Relaxed structures from a DFT study of Ta on Sb's site in Sb2S3 (Pnma)

They can include metastable forms and reference structures, such as a clean host or a free molecule. Learned potentials proposed many of the starting structures, and made any amorphous part.

A periodic cell (S36Sb23Ta, charge +2), relaxed in r2SCAN+rVV10 with forces of up to 0.13 eV/Å left:
60
Lattice="0 0 -11.2231 0 -11.4668 0 -11.522 0 0" pbc="T T T"
S -10.365 -0.822 -10.566
Sb -5.548 -6.968 -10.534
Sb -9.399 -6.839 -10.477
Sb -1.685 -7.004 -10.433
S -5.827 -1.518 -10.059
S -2.175 -1.446 -10.147
S -1.56 -9.423 -9.688
S -9.62 -9.202 -9.682
S -5.63 -9.248 -9.528
Sb -0.126 -2.269 -8.998
Sb -3.934 -2.66 -8.858
S -7.571 -6.307 -8.752
S -3.598 -6.422 -8.746
S -11.407 -6.273 -8.701
Sb -7.654 -2.507 -8.626
S -3.93 -0.576 -7.347
S -7.872 -0.423 -7.343
S -0.123 -0.442 -7.282
Sb -7.564 -8.318 -7.183
Sb -3.704 -8.398 -7.129
Sb -11.384 -8.298 -7.138
S -6.055 -3.353 -6.809
S -1.954 -3.452 -6.601
S -9.701 -3.451 -6.515
S -5.61 -7.223 -6.006
S -9.465 -7.165 -5.939
S -1.802 -7.245 -5.855
Sb -2.068 -1.188 -5.613
Sb -5.858 -1.14 -5.614
Sb -9.747 -1.177 -5.519
Sb -0.106 -4.514 -4.914
Sb -7.846 -4.56 -4.778
Sb -3.91 -4.614 -4.702
S -11.382 -9.99 -4.581
S -7.569 -9.995 -4.566
S -3.712 -10.059 -4.507
S -4.035 -2.286 -3.937
S -7.747 -2.291 -3.808
S -0.11 -2.305 -3.802
Sb -5.641 -8.931 -3.255
Sb -1.769 -8.931 -3.302
Sb -9.472 -8.838 -3.337
S -9.682 -5.2 -3.078
S -2.055 -5.182 -3.078
S -5.824 -5.244 -3.02
S -5.668 -10.976 -1.767
S -9.567 -10.825 -1.781
S -1.599 -10.927 -1.622
Sb -9.695 -3.145 -1.634
Sb -5.84 -3.237 -1.481
Sb -2.021 -3.156 -1.488
S -11.322 -8.011 -1.144
S -3.72 -8.067 -1.026
S -7.542 -8.013 -1
S -7.806 -4.236 -0.263
S -0.104 -4.235 -0.309
S -3.878 -4.341 -0.217
Ta -11.354 -10.137 -0.122
Sb -7.598 -10.296 -0.027
Sb -3.767 -10.326 -0.024

A periodic cell (S36Sb23Ta), relaxed in r2SCAN+rVV10:
60
Lattice="0 0 -11.2231 0 -11.4668 0 -11.522 0 0" pbc="T T T"
S -10.559 -0.798 -10.856
Sb -5.585 -6.985 -10.581
Sb -1.742 -6.949 -10.504
Sb -9.449 -6.827 -10.484
S -2.346 -1.409 -10.25
S -6.083 -1.47 -10.122
S -1.601 -9.385 -9.726
S -9.668 -9.215 -9.71
S -5.684 -9.242 -9.535
Sb -4.094 -2.575 -9.033
Sb -11.144 -2.339 -9.006
S -3.629 -6.406 -8.777
S -7.627 -6.323 -8.768
S -11.433 -6.281 -8.738
Sb -7.99 -2.684 -8.724
S -7.812 -0.61 -7.313
S -3.95 -0.6 -7.326
S -11.453 -0.497 -7.291
Sb -3.719 -8.368 -7.155
Sb -7.592 -8.336 -7.21
Sb -11.41 -8.294 -7.133
S -1.958 -3.516 -6.532
S -9.626 -3.479 -6.409
S -5.82 -3.529 -6.442
S -5.64 -7.202 -6.048
S -9.493 -7.141 -5.983
S -1.822 -7.185 -5.906
Sb -2 -1.252 -5.625
Sb -5.803 -1.23 -5.594
Sb -9.656 -1.175 -5.508
Sb -7.722 -4.574 -4.753
Sb -3.877 -4.558 -4.74
Sb -0.15 -4.565 -4.737
S -7.595 -9.95 -4.591
S -11.425 -9.915 -4.59
S -3.725 -10.011 -4.53
S -3.884 -2.266 -3.788
S -0.077 -2.295 -3.76
S -7.701 -2.355 -3.675
Sb -9.488 -8.764 -3.372
Sb -5.658 -8.915 -3.261
Sb -1.818 -8.844 -3.303
S -9.676 -5.245 -3.018
S -5.772 -5.245 -2.978
S -1.974 -5.164 -2.967
S -5.684 -10.978 -1.805
S -9.6 -10.742 -1.834
S -1.66 -10.862 -1.674
Sb -9.669 -3.197 -1.633
Sb -5.839 -3.209 -1.492
Sb -1.978 -3.078 -1.36
S -11.363 -7.955 -1.196
S -7.547 -8.008 -1.029
S -3.753 -8.038 -1.043
S -7.778 -4.266 -0.235
S -3.872 -4.329 -0.203
S -0.015 -4.22 -0.179
Sb -7.578 -10.312 -0.071
Ta -11.366 -10.072 -0.116
Sb -3.693 -10.388 -0.045

A periodic cell (S36Sb23Ta, charge -2, atomic moments summing to 1.2 μB), relaxed in r2SCAN+rVV10 with forces of up to 0.21 eV/Å left:
60
Lattice="0 0 -11.2231 0 -11.4668 0 -11.522 0 0" pbc="T T T"
S -10.565 -0.889 -10.809
Sb -9.505 -6.877 -10.572
Sb -1.76 -6.879 -10.645
Sb -5.608 -6.973 -10.52
S -2.32 -1.452 -10.203
S -6.059 -1.478 -10.088
S -1.629 -9.3 -9.761
S -9.654 -9.202 -9.69
S -5.7 -9.213 -9.499
Sb -4.097 -2.634 -9.03
Sb -11.099 -2.455 -8.981
S -3.669 -6.378 -8.776
S -11.463 -6.254 -8.802
S -7.644 -6.308 -8.786
Sb -7.967 -2.747 -8.701
S -7.796 -0.638 -7.329
S -3.927 -0.631 -7.342
S -11.425 -0.547 -7.313
Sb -7.597 -8.297 -7.25
Sb -3.738 -8.328 -7.217
Sb -11.415 -8.24 -7.244
S -1.934 -3.524 -6.517
S -9.591 -3.488 -6.363
S -5.797 -3.525 -6.408
S -5.654 -7.211 -6.021
S -1.837 -7.187 -5.95
S -9.492 -7.127 -6.012
Sb -1.984 -1.251 -5.657
Sb -5.764 -1.231 -5.563
Sb -9.635 -1.151 -5.529
Sb -7.716 -4.586 -4.711
Sb -3.86 -4.564 -4.69
Sb -0.149 -4.576 -4.666
S -7.632 -9.959 -4.632
S -3.748 -10.05 -4.561
S -11.467 -9.945 -4.581
S -0.06 -2.283 -3.753
S -3.862 -2.244 -3.798
S -7.673 -2.338 -3.675
Sb -5.688 -8.977 -3.306
Sb -1.85 -8.891 -3.309
Sb -9.526 -8.83 -3.337
S -9.654 -5.211 -2.985
S -5.735 -5.196 -2.925
S -1.979 -5.129 -2.916
S -5.706 -10.996 -1.838
S -9.552 -10.8 -1.843
S -1.701 -10.868 -1.696
Sb -9.66 -3.103 -1.644
Sb -5.829 -3.127 -1.458
Sb -1.974 -2.994 -1.263
S -11.434 -7.906 -1.113
S -7.559 -8.022 -1.048
S -3.778 -8.035 -1.031
S -7.764 -4.204 -0.252
S -3.874 -4.304 -0.195
S -11.503 -4.187 -0.206
Sb -7.598 -10.336 -0.132
Ta -11.371 -10.195 -0.107
Sb -3.62 -10.354 -0.012

A periodic cell (S36Sb23Ta, charge -1, atomic moments summing to 0.6 μB), relaxed in r2SCAN+rVV10 with forces of up to 0.14 eV/Å left:
60
Lattice="0 0 -11.2231 0 -11.4668 0 -11.522 0 0" pbc="T T T"
S -10.603 -0.85 -10.832
Sb -5.592 -6.974 -10.552
Sb -1.755 -6.848 -10.614
Sb -9.487 -6.866 -10.545
S -2.37 -1.426 -10.237
S -6.097 -1.48 -10.1
S -1.569 -9.314 -9.783
S -9.656 -9.224 -9.722
S -5.685 -9.238 -9.534
Sb -4.112 -2.602 -9.027
Sb -11.112 -2.402 -8.988
S -3.661 -6.413 -8.788
S -11.432 -6.259 -8.785
S -7.636 -6.336 -8.787
Sb -7.984 -2.73 -8.701
S -7.816 -0.641 -7.304
S -3.944 -0.617 -7.326
S -11.441 -0.536 -7.29
Sb -3.727 -8.365 -7.183
Sb -11.429 -8.263 -7.209
Sb -7.599 -8.327 -7.223
S -1.957 -3.538 -6.507
S -9.614 -3.494 -6.367
S -5.81 -3.542 -6.415
S -5.645 -7.213 -6.039
S -9.507 -7.138 -6.011
S -1.828 -7.171 -5.944
Sb -1.991 -1.262 -5.634
Sb -5.794 -1.241 -5.579
Sb -9.654 -1.175 -5.493
Sb -7.728 -4.588 -4.726
Sb -3.873 -4.565 -4.707
Sb -0.147 -4.576 -4.696
S -7.607 -9.954 -4.595
S -11.43 -9.907 -4.594
S -3.722 -10.016 -4.537
S -3.878 -2.263 -3.777
S -7.685 -2.349 -3.674
S -0.079 -2.294 -3.745
Sb -9.502 -8.759 -3.354
Sb -5.663 -8.935 -3.273
Sb -1.81 -8.841 -3.304
S -9.668 -5.224 -2.99
S -5.768 -5.227 -2.943
S -1.974 -5.158 -2.934
S -5.665 -10.976 -1.802
S -9.59 -10.758 -1.847
S -1.665 -10.874 -1.708
Sb -9.667 -3.145 -1.613
Sb -5.849 -3.174 -1.475
Sb -1.985 -3.044 -1.309
S -11.416 -7.903 -1.173
S -7.547 -8.026 -1.052
S -3.746 -8.017 -1.054
Ta -11.34 -10.127 -0.152
S -3.881 -4.321 -0.196
S -11.514 -4.208 -0.184
S -7.783 -4.246 -0.231
Sb -7.552 -10.326 -0.09
Sb -3.605 -10.341 -0.01

A periodic cell (S36Sb23Ta, charge +1, atomic moments summing to 0.6 μB), relaxed in r2SCAN+rVV10 with forces of up to 0.13 eV/Å left:
60
Lattice="0 0 -11.2231 0 -11.4668 0 -11.522 0 0" pbc="T T T"
Sb -3.664 -10.304 -11.221
Sb -1.713 -6.892 -10.553
Sb -5.566 -6.963 -10.511
Sb -9.444 -6.878 -10.531
S -10.372 -0.884 -10.546
S -5.837 -1.526 -10.053
S -2.174 -1.461 -10.146
S -1.534 -9.344 -9.746
S -9.597 -9.222 -9.684
S -5.636 -9.243 -9.524
Sb -0.139 -2.335 -8.995
Sb -3.941 -2.675 -8.879
S -3.628 -6.421 -8.761
S -11.407 -6.254 -8.76
S -7.587 -6.31 -8.774
Sb -7.669 -2.522 -8.63
S -7.882 -0.427 -7.356
S -3.93 -0.603 -7.345
S -0.143 -0.479 -7.293
Sb -3.708 -8.38 -7.15
Sb -11.401 -8.255 -7.191
Sb -7.578 -8.302 -7.195
S -6.061 -3.359 -6.802
S -1.99 -3.478 -6.554
S -9.715 -3.451 -6.516
S -5.62 -7.225 -6
S -9.478 -7.144 -5.966
S -1.807 -7.211 -5.899
Sb -2.077 -1.192 -5.604
Sb -5.88 -1.136 -5.608
Sb -9.772 -1.166 -5.536
Sb -0.126 -4.53 -4.883
Sb -7.866 -4.557 -4.785
Sb -3.911 -4.623 -4.695
S -11.383 -9.973 -4.58
S -7.575 -9.996 -4.569
S -3.699 -10.066 -4.516
S -4.055 -2.292 -3.923
S -7.755 -2.282 -3.823
S -0.111 -2.305 -3.798
Sb -5.639 -8.961 -3.27
Sb -1.753 -8.943 -3.27
Sb -9.483 -8.832 -3.297
S -9.685 -5.184 -3.066
S -2.057 -5.183 -3.059
S -5.849 -5.236 -3.014
S -5.634 -10.983 -1.764
S -9.556 -10.845 -1.792
S -1.606 -10.954 -1.643
Sb -9.693 -3.112 -1.623
Sb -5.874 -3.219 -1.498
Sb -2.032 -3.135 -1.471
S -11.367 -7.984 -1.122
S -3.712 -8.054 -1.03
S -7.535 -8.042 -1.026
S -7.822 -4.23 -0.26
S -0.093 -4.221 -0.322
S -3.896 -4.326 -0.236
Sb -7.564 -10.318 -0.051
Ta -11.314 -10.202 -0.103

A periodic cell (S36Sb23Ta, charge +2), relaxed in r2SCAN+rVV10 with forces of up to 0.18 eV/Å left:
60
Lattice="0 0 -11.2231 0 -11.4668 0 -11.522 0 0" pbc="T T T"
Sb -3.912 -10.343 -11.207
Sb -9.489 -6.858 -10.509
Sb -2.051 -6.845 -10.499
Sb -5.766 -6.844 -10.355
S -5.788 -1.453 -10.209
S -9.617 -1.406 -10.216
S -1.961 -1.417 -10.213
S -5.762 -9.134 -9.362
S -9.833 -8.979 -9.169
S -1.681 -8.973 -9.153
Sb -7.713 -2.512 -8.917
Sb -3.853 -2.521 -8.913
Sb -0.021 -2.435 -8.926
S -11.491 -5.853 -8.676
S -7.678 -6.243 -8.62
S -3.855 -6.239 -8.621
Ta -11.513 -7.827 -7.637
S -7.7 -0.508 -7.387
S -3.858 -0.514 -7.392
S -0.014 -0.447 -7.371
Sb -7.695 -8.398 -7.294
Sb -3.804 -8.386 -7.275
S -9.611 -3.425 -6.664
S -5.769 -3.446 -6.674
S -1.922 -3.43 -6.675
S -1.728 -7.458 -6.067
S -9.782 -7.543 -6.038
S -5.747 -7.316 -5.911
Sb -1.94 -1.187 -5.657
Sb -9.62 -1.18 -5.647
Sb -5.779 -1.205 -5.636
Sb -11.518 -4.588 -4.896
Sb -7.688 -4.575 -4.938
Sb -3.835 -4.574 -4.933
S -7.677 -10.059 -4.484
S -3.861 -10.054 -4.509
S -0.009 -10.191 -4.363
S -7.673 -2.334 -3.91
S -3.868 -2.335 -3.908
S -0.011 -2.334 -3.898
Sb -5.768 -8.743 -3.55
Sb -9.642 -8.962 -3.256
Sb -1.891 -8.969 -3.275
S -9.595 -5.253 -3.175
S -5.762 -5.259 -3.183
S -1.923 -5.252 -3.175
S -9.567 -10.954 -1.688
S -1.973 -10.936 -1.68
S -5.747 -10.85 -1.676
Sb -5.752 -3.307 -1.602
Sb -9.593 -3.237 -1.642
Sb -1.912 -3.239 -1.642
S -0.001 -8.014 -0.948
S -7.719 -8 -0.848
S -3.802 -7.987 -0.815
S -11.509 -4.287 -0.384
S -7.698 -4.366 -0.318
S -3.794 -4.379 -0.322
Sb -7.603 -10.349 -0.011
Sb 0 -10.306 -0.029

A periodic cell (S36Sb23Ta), relaxed in r2SCAN+rVV10 with forces of up to 0.14 eV/Å left:
60
Lattice="0 0 -11.2231 0 -11.4668 0 -11.522 0 0" pbc="T T T"
Sb -7.456 -10.259 -11.161
Sb -5.708 -6.911 -10.273
S -9.643 -1.519 -10.268
Sb -9.603 -6.868 -10.156
Sb -1.96 -6.841 -10.157
S -1.947 -1.557 -10.239
S -5.803 -1.476 -10.218
S -5.719 -9.23 -9.329
S -1.694 -9.038 -8.976
Sb -0.011 -2.719 -9.048
Sb -7.711 -2.566 -8.964
Sb -3.873 -2.609 -8.96
S -9.79 -9.069 -8.913
S -7.615 -6.258 -8.46
S -3.878 -6.269 -8.492
S -11.51 -6.109 -8.448
S -11.515 -0.716 -7.55
S -3.848 -0.56 -7.462
S -7.713 -0.535 -7.447
Ta -11.52 -8.258 -7.3
Sb -7.716 -8.368 -7.07
Sb -3.849 -8.464 -6.944
S -9.588 -3.472 -6.657
S -1.941 -3.524 -6.705
S -5.774 -3.446 -6.659
S -9.716 -7.375 -5.891
S -1.781 -7.133 -5.94
S -5.741 -7.199 -5.793
Sb -1.893 -1.223 -5.785
S -0.418 -10.02 -5.656
Sb -9.604 -1.188 -5.727
Sb -5.728 -1.156 -5.66
Sb -7.688 -4.554 -4.938
Sb -3.871 -4.553 -4.927
Sb -0.013 -4.571 -4.886
S -4.062 -10.037 -4.666
S -7.814 -9.919 -4.394
S -7.708 -2.299 -3.927
S -3.862 -2.289 -3.93
S -0.022 -2.303 -3.921
Sb -1.256 -8.652 -3.784
Sb -5.797 -8.756 -3.536
S -9.604 -5.225 -3.168
S -5.773 -5.208 -3.152
S -1.938 -5.232 -3.167
Sb -9.699 -8.575 -3.046
S -1.784 -10.781 -1.892
S -9.714 -10.805 -1.846
S -5.662 -10.838 -1.679
Sb -9.583 -3.225 -1.613
Sb -5.757 -3.247 -1.606
Sb -1.912 -3.233 -1.625
S -3.709 -7.897 -0.756
S -7.709 -7.97 -0.712
S -11.446 -7.93 -0.697
S -11.502 -4.369 -0.404
S -7.681 -4.365 -0.343
S -3.825 -4.352 -0.344
Sb -11.512 -10.335 -0.152
Sb -3.692 -10.266 -0.17

A periodic cell (S36Sb23Ta, atomic moments summing to 1.1 μB), relaxed in r2SCAN+rVV10 with forces of up to 0.15 eV/Å left:
60
Lattice="0 0 -11.2231 0 -11.4668 0 -11.522 0 0" pbc="T T T"
Sb -7.457 -10.321 -11.212
Sb -5.704 -6.923 -10.403
Sb -1.834 -6.881 -10.252
Sb -9.623 -6.83 -10.221
S -9.644 -1.523 -10.23
S -5.808 -1.463 -10.207
S -1.941 -1.545 -10.207
S -5.754 -9.204 -9.395
S -1.71 -9.018 -8.972
Sb -0.019 -2.7 -8.968
Sb -7.714 -2.567 -8.955
S -9.825 -9.008 -8.894
Sb -3.868 -2.566 -8.924
S -3.925 -6.248 -8.592
S -7.599 -6.227 -8.543
S -11.477 -6.114 -8.542
S -0.006 -0.657 -7.511
S -7.707 -0.537 -7.422
S -3.855 -0.531 -7.439
Sb -7.754 -8.313 -7.182
Sb -3.874 -8.347 -7.208
Ta -11.485 -8.212 -7.167
S -1.94 -3.496 -6.691
S -9.603 -3.455 -6.647
S -5.773 -3.43 -6.638
S -1.931 -7.151 -5.975
S -9.658 -7.305 -5.866
S -5.726 -7.22 -5.78
Sb -1.9 -1.196 -5.754
Sb -9.63 -1.173 -5.714
Sb -5.776 -1.185 -5.638
S -0.317 -9.95 -5.422
Sb -7.69 -4.569 -4.896
Sb -0.01 -4.556 -4.885
Sb -3.87 -4.546 -4.886
S -3.871 -10.005 -4.521
S -7.657 -9.979 -4.367
S -7.7 -2.287 -3.925
S -3.859 -2.278 -3.9
S -0.017 -2.294 -3.914
Sb -1.796 -8.729 -3.847
Sb -5.725 -8.681 -3.483
Sb -9.521 -8.815 -3.119
S -9.595 -5.233 -3.15
S -5.777 -5.19 -3.128
S -1.936 -5.211 -3.149
S -9.684 -10.938 -1.808
S -1.8 -10.876 -1.847
S -5.629 -10.858 -1.689
Sb -9.586 -3.239 -1.584
Sb -5.753 -3.204 -1.578
Sb -1.919 -3.217 -1.596
S -7.739 -8.065 -0.878
S -3.697 -7.959 -0.803
S -11.463 -7.972 -0.745
S -11.506 -4.369 -0.38
S -7.664 -4.346 -0.331
S -3.839 -4.336 -0.335
Sb -11.519 -10.361 -0.133
Sb -3.675 -10.315 -0.144

A periodic cell (S36Sb23Ta, charge -2, atomic moments summing to 1.2 μB), relaxed in r2SCAN+rVV10 with forces of up to 0.11 eV/Å left:
60
Lattice="0 0 -11.2231 0 -11.4668 0 -11.522 0 0" pbc="T T T"
Sb -5.795 -6.976 -10.409
Sb -1.815 -6.871 -10.269
S -9.64 -1.554 -10.21
S -5.804 -1.562 -10.156
S -1.943 -1.622 -10.182
Sb -9.605 -6.914 -10.132
S -5.851 -9.285 -9.47
S -9.765 -9.08 -8.876
S -1.686 -9.018 -8.862
Sb -3.87 -2.664 -8.875
Sb -0.001 -2.706 -8.912
Sb -7.74 -2.649 -8.914
S -7.558 -6.279 -8.551
S -3.95 -6.268 -8.625
S -11.501 -6.156 -8.449
S -7.702 -0.565 -7.463
S -3.846 -0.584 -7.459
S -0.006 -0.616 -7.513
Sb -3.796 -8.364 -7.297
Ta -11.458 -8.303 -7.172
Sb -7.691 -8.407 -7.018
S -1.918 -3.445 -6.652
S -9.609 -3.422 -6.626
S -5.776 -3.427 -6.643
S -1.95 -7.223 -5.982
S -9.565 -7.211 -5.898
S -5.684 -7.103 -5.795
Sb -9.58 -1.068 -5.693
Sb -1.891 -1.149 -5.719
Sb -5.767 -1.167 -5.644
S -11.446 -9.849 -5.258
Sb -11.506 -4.536 -4.882
Sb -7.722 -4.534 -4.897
Sb -3.855 -4.553 -4.841
S -3.865 -10.101 -4.621
S -7.783 -10.049 -4.637
S -3.851 -2.251 -3.915
S -0.021 -2.277 -3.902
S -7.69 -2.241 -3.929
Sb -9.698 -8.946 -3.661
Sb -2.373 -8.334 -3.686
Sb -5.293 -8.304 -3.618
S -9.598 -5.176 -3.143
S -1.92 -5.167 -3.133
S -5.776 -5.133 -3.109
S -9.796 -10.992 -1.99
S -1.927 -10.955 -1.796
S -5.596 -10.886 -1.664
Sb -9.586 -3.169 -1.569
Sb -5.756 -3.151 -1.509
Sb -1.905 -3.169 -1.503
S -7.823 -8.024 -0.836
S -3.638 -8.056 -0.653
S -11.515 -7.982 -0.698
S -11.489 -4.362 -0.378
Sb -11.513 -10.42 -0.283
S -3.829 -4.358 -0.336
S -7.679 -4.339 -0.337
Sb -3.717 -10.45 -0.056
Sb -7.455 -10.303 -0.065

A periodic cell (S36Sb23Ta, charge -4), relaxed in r2SCAN+rVV10 with forces of up to 0.13 eV/Å left:
60
Lattice="0 0 -11.2231 0 -11.4668 0 -11.522 0 0" pbc="T T T"
Sb -4.029 -10.258 -11.146
Sb -0.189 -10.344 -11.133
S -9.433 -1.552 -10.38
Sb -5.554 -6.946 -10.332
S -1.903 -1.64 -10.24
S -5.782 -1.484 -10.241
Sb -9.595 -6.986 -10.059
Sb -1.828 -6.164 -9.979
S -5.744 -9.219 -9.419
Sb -0.492 -3.511 -9.392
S -1.616 -9.173 -9.293
S -9.87 -9.243 -9.099
Sb -7.695 -2.653 -9.08
Sb -3.862 -2.617 -9.023
S -7.731 -6.306 -8.5
S -3.824 -6.151 -8.543
S -0.06 -6.487 -8.214
S -3.857 -0.457 -7.656
S -7.714 -0.575 -7.496
S -11.461 -0.03 -7.462
Ta -0.257 -8.905 -7.148
Sb -7.773 -8.437 -6.968
Sb -3.038 -8.922 -6.91
S -5.656 -3.414 -6.688
S -9.684 -3.308 -6.716
S -1.9 -3.259 -6.726
S -9.858 -7.608 -5.96
Sb -1.909 -0.681 -6.044
S -6.056 -7.164 -5.695
Sb -9.682 -1.083 -5.689
Sb -5.925 -1.135 -5.73
S -1.644 -7.354 -5.63
Sb -3.712 -4.443 -5.112
Sb -11.377 -4.474 -4.984
Sb -7.671 -4.605 -4.925
S -7.556 -10.125 -4.634
S -0.076 -9.972 -4.576
S -3.913 -10.023 -4.391
S -7.645 -2.214 -4.057
S -11.506 -2.217 -3.949
S -3.791 -2.311 -3.829
Sb -5.87 -8.677 -3.574
S -1.842 -5.163 -3.236
S -9.528 -5.13 -3.22
S -5.788 -5.14 -3.245
Sb -9.69 -8.893 -3.124
Sb -1.951 -8.845 -3.137
Sb -1.973 -3.058 -1.967
S -9.461 -11.037 -1.914
S -2.014 -10.966 -1.7
Sb -5.755 -3.158 -1.704
S -5.816 -10.868 -1.642
Sb -9.418 -2.989 -1.385
S -11.448 -8.21 -1.175
S -7.85 -7.988 -0.78
S -3.836 -7.965 -0.809
S -11.356 -4.319 -0.53
S -3.834 -4.219 -0.518
S -7.604 -4.38 -0.338
Sb -7.749 -10.346 -0.089

A periodic cell (S36Sb23Ta, charge -3, atomic moments summing to 0.6 μB), relaxed in r2SCAN+rVV10 with forces of up to 0.12 eV/Å left:
60
Lattice="0 0 -11.2231 0 -11.4668 0 -11.522 0 0" pbc="T T T"
Sb -3.995 -10.258 -11.15
Sb -0.138 -10.26 -11.177
S -9.442 -1.54 -10.412
Sb -5.551 -6.932 -10.338
S -5.79 -1.49 -10.272
S -1.893 -1.622 -10.249
Sb -9.582 -6.98 -10.054
Sb -1.84 -6.257 -9.959
S -5.756 -9.238 -9.461
Sb -0.511 -3.522 -9.4
S -1.674 -9.079 -9.178
S -9.835 -9.246 -9.117
Sb -7.714 -2.634 -9.109
Sb -3.853 -2.634 -9.077
S -3.872 -6.131 -8.555
S -7.673 -6.351 -8.506
S -11.499 -6.465 -8.255
S -3.85 -0.523 -7.625
S -7.696 -0.568 -7.508
S -11.503 -0.035 -7.452
Ta -0.204 -8.901 -7.11
Sb -7.728 -8.446 -6.931
Sb -3.128 -9.048 -6.836
S -5.657 -3.418 -6.691
S -9.68 -3.298 -6.717
S -1.887 -3.273 -6.735
Sb -1.87 -0.832 -5.978
S -9.817 -7.612 -5.946
S -1.721 -7.316 -5.832
Sb -5.877 -1.145 -5.765
Sb -9.646 -1.065 -5.699
S -6.05 -7.182 -5.641
Sb -11.39 -4.465 -4.993
Sb -3.758 -4.455 -5.041
Sb -7.677 -4.58 -4.944
S -0.102 -9.946 -4.603
S -7.644 -10.101 -4.452
S -3.908 -10.02 -4.419
S -7.652 -2.209 -4.06
S -11.496 -2.209 -3.968
S -3.792 -2.286 -3.85
Sb -5.865 -8.676 -3.495
S -1.848 -5.175 -3.236
S -9.533 -5.133 -3.236
S -5.774 -5.126 -3.249
Sb -9.684 -8.858 -3.111
Sb -1.915 -8.842 -3.134
Sb -1.962 -3.09 -1.937
S -9.635 -10.987 -1.797
S -5.783 -10.87 -1.658
S -1.957 -10.942 -1.746
Sb -5.749 -3.139 -1.701
Sb -9.426 -3.009 -1.423
S -0.002 -8.101 -1.136
S -7.835 -8.032 -0.882
S -3.802 -7.991 -0.831
S -11.393 -4.321 -0.545
S -3.829 -4.219 -0.515
S -7.597 -4.385 -0.374
Sb -7.71 -10.335 -0.061

A periodic cell (S36Sb23Ta, charge -1, atomic moments summing to 0.6 μB), relaxed in r2SCAN+rVV10 with forces of up to 0.11 eV/Å left:
60
Lattice="0 0 -11.2231 0 -11.4668 0 -11.522 0 0" pbc="T T T"
Sb -7.44 -10.255 -11.15
Sb -5.701 -6.923 -10.286
S -9.65 -1.546 -10.265
Sb -9.603 -6.812 -10.189
S -1.956 -1.575 -10.23
S -5.809 -1.494 -10.215
Sb -1.925 -6.809 -10.133
S -5.714 -9.224 -9.313
S -1.691 -9.002 -8.985
Sb -0.02 -2.756 -9.04
Sb -7.717 -2.586 -8.96
Sb -3.882 -2.63 -8.958
S -9.795 -9.006 -8.927
S -3.879 -6.264 -8.476
S -7.604 -6.243 -8.467
S -11.482 -6.09 -8.509
S -11.517 -0.729 -7.574
S -3.854 -0.569 -7.478
S -7.716 -0.545 -7.466
Ta -11.508 -8.225 -7.207
Sb -7.751 -8.355 -7.106
Sb -3.851 -8.45 -6.958
S -9.593 -3.476 -6.666
S -5.778 -3.453 -6.665
S -1.942 -3.537 -6.718
S -9.687 -7.327 -5.864
S -1.806 -7.152 -5.921
S -5.743 -7.208 -5.779
Sb -1.878 -1.214 -5.811
S -0.385 -10.069 -5.653
Sb -9.609 -1.182 -5.749
Sb -5.714 -1.153 -5.66
Sb -7.691 -4.558 -4.934
Sb -3.884 -4.563 -4.935
Sb -0.023 -4.572 -4.895
S -4.106 -10.092 -4.677
S -7.848 -9.954 -4.393
S -7.715 -2.296 -3.937
S -3.864 -2.291 -3.948
S -0.026 -2.298 -3.935
Sb -1.243 -8.703 -3.782
Sb -5.822 -8.793 -3.557
S -9.609 -5.217 -3.167
S -5.775 -5.196 -3.153
S -1.945 -5.214 -3.168
Sb -9.711 -8.592 -3.026
S -9.698 -10.796 -1.791
S -1.767 -10.777 -1.842
S -5.659 -10.868 -1.668
Sb -9.577 -3.216 -1.615
Sb -5.762 -3.217 -1.614
Sb -1.918 -3.216 -1.627
S -3.714 -7.899 -0.761
S -7.68 -7.979 -0.718
S -11.429 -7.925 -0.691
S -11.505 -4.359 -0.421
S -7.669 -4.363 -0.363
S -3.839 -4.34 -0.36
Sb -3.687 -10.253 -0.159
Sb -11.495 -10.315 -0.076

A periodic cell (S36Sb23Ta, charge +1, atomic moments summing to 0.6 μB), relaxed in r2SCAN+rVV10 with forces of up to 0.22 eV/Å left:
60
Lattice="0 0 -11.2231 0 -11.4668 0 -11.522 0 0" pbc="T T T"
Sb -3.921 -10.319 -11.213
Sb -9.487 -6.884 -10.464
Sb -2.026 -6.863 -10.461
Sb -5.76 -6.874 -10.366
S -5.79 -1.465 -10.203
S -9.615 -1.415 -10.217
S -1.969 -1.422 -10.212
S -5.758 -9.17 -9.443
S -9.82 -9.011 -9.183
S -1.687 -9.001 -9.175
Sb -7.719 -2.539 -8.924
Sb -3.852 -2.543 -8.92
Sb -0.025 -2.459 -8.945
S -11.509 -5.845 -8.68
S -7.656 -6.269 -8.613
S -3.855 -6.255 -8.623
Ta -11.511 -7.834 -7.637
S -7.702 -0.532 -7.399
S -3.859 -0.532 -7.402
S -0.017 -0.464 -7.386
Sb -7.678 -8.39 -7.195
Sb -3.795 -8.371 -7.198
S -5.774 -3.458 -6.664
S -9.616 -3.438 -6.663
S -1.921 -3.442 -6.671
S -9.78 -7.532 -6.022
S -1.736 -7.469 -6.025
S -5.745 -7.255 -5.868
Sb -9.626 -1.186 -5.655
Sb -5.783 -1.202 -5.653
Sb -1.939 -1.193 -5.664
Sb -7.692 -4.578 -4.927
Sb -3.838 -4.574 -4.92
Sb -0.001 -4.603 -4.894
S -7.661 -10.036 -4.515
S -3.875 -10.045 -4.524
S -0.009 -10.186 -4.386
S -7.682 -2.327 -3.916
S -3.865 -2.325 -3.915
S -0.012 -2.336 -3.914
Sb -5.77 -8.746 -3.528
Sb -1.894 -8.96 -3.277
Sb -9.667 -8.941 -3.271
S -9.602 -5.244 -3.162
S -5.764 -5.234 -3.167
S -1.923 -5.239 -3.163
S -9.549 -10.938 -1.709
S -5.747 -10.861 -1.688
S -1.972 -10.931 -1.697
Sb -5.751 -3.271 -1.594
Sb -9.595 -3.219 -1.639
Sb -1.914 -3.215 -1.638
S -11.512 -8.012 -0.969
S -7.735 -7.99 -0.861
S -3.779 -7.984 -0.842
S -11.515 -4.273 -0.384
S -3.8 -4.353 -0.331
S -7.694 -4.348 -0.334
Sb -11.52 -10.288 -0.013
Sb -7.596 -10.333 -0.026
